According to WC, rutile hafnium oxide has a relative energy (fluorite-type polymorph taken as zero) of -0.87 meV atom⁻¹. According to TPSS, Au2In (P63/mmc, #194) (pressure: 15 GPa) has an average DOS within approximately ±0.2 eV of the Fermi level of 0.206 states/eV per atom. According to HSE03, SrCaHf2O6 (Fm-3m) has a calculated direct gap Eg,dir of 5.032 eV. At the PET-OMAD-S (machine-learned potential) level, GaN (gallium nitride) (Fm-3m, #225) (same cell size and shape as ScN) shows a G_VRH of 61.30 GPa, a polycrystalline Young's modulus (Hill) of 147.9 GPa, a c11 of 96.97 GPa, a c12 of 77.57 GPa, a c44 of 160.8 GPa and a Voigt-Reuss-Hill Poisson ratio ν_VRH of 0.207. Measurements on unstrained GaN (P63mc) find a shear modulus of 123 GPa (isotropic average of measured elastic constants), a Young's modulus of 290 GPa and a Poisson's ratio of 0.18 (single crystal, 298 K). According to PBE, 4H-silicon carbide (+3% strain applied along the [0001] axis) has a lattice parameter along the a axis of 3.087 Å, a c of 10.43 Å, a mass density of 3.092 g/cm3, a mean nearest-neighbour distance of 1.901 Å, a distance from carbon to the closest atom in its first coordination shell of 1.900 Å and a longest center-to-vertex distance in the C coordination polyhedron of 1.950 Å. In the lab, unstrained SiC (4H, P63mc) shows a = 3.079, c = 10.073 Å and a density of 3.22 g/cm³ (298 K, from lattice parameters). According to LDA, KScF4 (I-4m2) has a calculated band gap Eg of 5.81 eV. According to PBEsol, a two-dimensional structure of MoW3Se6Te2 (uniaxial strain of +1% in the sheet plane, transverse to the shortest primitive vector) has a lattice parameter along the a axis of 6.699 Å, a lattice parameter b of 11.51 Å, a mean nearest-neighbour distance of 2.552 Å, a distance between the outermost atomic planes of 3.555 Å, a distance from tungsten to the closest atom in its first coordination shell of 2.519 Å and a longest center-to-vertex distance in the W coordination polyhedron of 2.718 Å. According to PET-OMat-S (machine-learned potential), Sc3GaN4 (R-3m, #166) has a G_VRH of 99.76 GPa, a polycrystalline Young's modulus (Hill) of 256.2 GPa, a c11 of 384.4 GPa, a c12 of 124.8 GPa, a c13 of 91.27 GPa and a c33 of 394.7 GPa. At the PBE level, TiTa2Si6 (C222, #21) (-1% strain applied along the [010] axis) shows a longest center-to-vertex distance in the Si coordination polyhedron of 2.835 Å and a mean transverse strain ε_trans of 0.145 %. According to PBE, MgZnO2 (P3m1, #156) (+2.4% strain applied along the [0001] axis) has a mean transverse strain ε_trans of -0.689 %. At the PBEsol level, PbCdS2O6 (Pm, #6) ((001) plane strained biaxially by +0.75%) shows a directionally averaged hole effective mass (harmonic mean) of 1.570 mₑ, an energy difference ΔE with respect to the unstrained lattice of 0.265 meV atom⁻¹ and an average in-plane stress (tensile positive) of 0.656 GPa. According to PBE, Zn7S4Se3 (R3m) (R3m order with 29% unlike pairs) has a directionally averaged hole effective mass (harmonic mean) of 0.360 mₑ. According to r2SCAN, B27 iron monoboride ((001) plane strained biaxially by +1%) has a magnetic moment per atom of 0.99 μB per atom. In experiments on unstrained FeB (Pnma), the saturation moment per atom is 0.56 μB (extrapolated to 0 K). At the PET-OMat-S (machine-learned potential) level, Al3SbAs2 (P3m1, #156) (strained +2.25% in shear between [11-20] and [1-100]) shows a lowest ω_opt(Γ) (< 0 if imaginary) of 51.64 cm^-1. At the SevenNet-l3i5 (machine-learned potential) level, Cd6S3Se2Te (P3m1, #156) shows an incompressibility of 46 GPa. At the PBE+U level, EuNi2Ga (Pnma, #62) shows an average volume per atom of 17.9 Å^3/atom.